r²SCAN predicts that Pt4TbBa [#216] has a volume of 19.9 Å^3/atom.
HSE06 gives double perovskite RuLa2LiO6 a maximum on-site magnetic moment of 1.62 Bohr magnetons, a spontaneous magnetization of 0.00 T and a ferromagnetic stabilization energy relative to the lowest competing magnetic order of -9 meV per magnetic atom. Experimentally, RuLa2LiO6 (P21/c) has an ordered moment of 2.2 μB (for Ru, give or take 0.2, by neutron diffraction).
the study of a defect (r2SCAN+rVV10, against HSE06's band edges) predicts that P on S's site in Mg9W12(OH)2S24Br16 [P3] has an energy of formation of the defect with the Fermi energy at the gap centre, in the growth limit that favours it of 2.10 eV.
r2SCAN+rVV10 gives La5Ga12 [R-3m] a mass density of 6.44 g/cm^3, an E_hull (compound itself excluded from the hull) of 66 meV per atom, an atomisation energy per atom of 4.09 eV per atom and an electronic density of states at the Fermi level N(EF) of 0.43 per eV per atom.
r²SCAN gives the (107) surface of In8Ga3AlAs12 [I-4] a specific surface energy of 0.69 J m-2.
r²SCAN gives the (001) surface plane of Sc7AuBi8Sr16O48 [#2] a specific surface energy of 1.09 J m-2.
r²SCAN gives the (001) surface plane of Zr4Sr23GeO32 [#8] a specific surface energy of 0.64 J m-2.
vdW-DF-cx predicts that RbTlPdI4 [P4/mmm] has a total magnetic moment per atom of 0.00 μB/atom.
r²SCAN predicts that Nb4Pt2N3 [#166] has a total magnetic moment per atom of 0.00 μB/atom.
HSE06 gives SnAgCaRbO4 [#11] a calculated bandgap of 2.56 eV.
r2SCAN with independent particles and HSE06's gap, at 589 nm gives Ba4SrH4(CN2)3 [#127] (gap: HSE06, wavelength: 589, thickness: 500) a real part of the refractive index at 589 nm (provided the direct gap exceeds the photon energy) of 1.96 and a double refraction at 589 nm (if that is longer than the direct-gap wavelength) of 0.168.
r2SCAN+rVV10 gives CsSbSe3 [#4] a shear modulus G of 9 GPa and a Young's modulus of 22 GPa.
r2SCAN+D4 gives Mo3AlSi2ON8H3 [#156] a mass density of 4.76 g/cm^3 and an E_hull (compound itself excluded from the hull) of 22 meV per atom.
r2SCAN+DMFT at 600 K with a fixed double counting, paramagnetic gives Mn4Rh3Te4 [P-43m] (double counting: fixed, kelvin: 600) an energy gap from paramagnetic DMFT of 0.0 eV, a max. long-lived local moment mz (DMFT, PM phase) of 4.02 Bohr magnetons and a largest DMFT instantaneous on-site magnetic moment (z component) of 4.11 Bohr magnetons.
HSE06 gives half-Heusler RuZrTe a calculated bandgap of 1.82 eV.
r²SCAN predicts that ordered ZnSn0.5Ge0.5P2 [#82] has a volume of 21.2 Å^3/atom.
derived from HSE06, and from the study of self-trapping (r2SCAN+rVV10, with the carrier's self-interaction removed), with any spin-orbit correction gives N2O4 [#14] a calculated band gap (including any spin-orbit correction) minus the self-trapped hole level depth of 2.28 eV.
r²SCAN predicts that Fe3MnGeAs3 [#6] has a volume of 14.4 Å^3/atom.
r2SCAN+rVV10 predicts that ordered Hg0.25Zn0.75O [#5] has a calculated bandgap of 1.02 eV.
r²SCAN predicts that PdCaLi [#129] has a mass density of 4.06 g/cm^3, an E_hull (compound itself excluded from the hull) of 27 meV per atom, an atomisation energy per atom of 3.06 eV per atom and an electronic density of states at the Fermi level N(EF) of 0.39 per eV per atom.
r²SCAN predicts that Zr2RbO2N [#194] has a mass density of 6.16 g/cm^3, an E_hull (compound itself excluded from the hull) of 115 meV per atom, an atomisation energy per atom of 6.17 eV per atom and an electronic density of states at the Fermi level N(EF) of 0.25 per eV per atom.
HSE06 gives KTiO2(OH)·H2O [#1] a calculated bandgap of 5.62 eV.
r²SCAN gives the (010) surface plane of TiHfSi3Se [#63] a workfunction of 4.84 eV.
HSE06 gives CsCu2PS4 [Pmn21] a calculated bandgap of 2.65 eV.
r²SCAN gives KRu2P2 [I4/mmm] a compression modulus of 55 GPa.
r²SCAN predicts that the (210) surface of TaIrAs [Pnma] has a workfunction of 4.70 eV.
HSE06 predicts that Ti3BaO7 [#11] has a calculated bandgap of 4.01 eV.
r²SCAN gives Zn2Ni6C [#123] a mass density of 8.61 g/cm^3, an E_hull (compound itself excluded from the hull) of 63 meV per atom, an atomisation energy per atom of 4.38 eV per atom and an electronic density of states at the Fermi level N(EF) of 0.18 per eV per atom.
r²SCAN gives NaRuO3 [Pn-3] a calculated bandgap of 0.66 eV.
r2SCAN+rVV10 gives the neutral Vac_O defect in VLaO4 [#88] a change in total cell magnetization due to one vacancy of 2 Bohr magnetons.
r2SCAN+rVV10 predicts that the (116) surface of B2AsP [I-42d] (remark: may be polar) has a specific surface energy of 2.06 J m-2.
HSE06 gives NaSbO3·H2O [#12] a calculated bandgap of 4.80 eV.